Computed values

GGA-PBEsol predicts that Zn4RbAs3 in P4/mmm (+1.6% uniaxial strain along [110]) has a volume of 22 Å³/atom. When unstrained Zn4RbAs3 (P4/mmm) is measured, the volume is 22.52 Å³/atom (200 K, diffraction).
HSE06@PBE gives rock-salt ZnO in Fm-3m a computed band gap of 2.4 eV. In experiments on ZnO (phase not stated), the band gap is 3.37 eV (direct, bulk, approximate).
GGA-PBEsol gives ordered Zr1.5Ti1.5C2 in P3m1 (remark: doubtful) a density of states within about 0.2 eV of the Fermi level of 0.252 states/eV per atom.
rVV10 predicts that 2H-WS2 (-1.5% biaxial strain in the (0001) plane) has a strain normal to the (0001) plane of 0.691 %.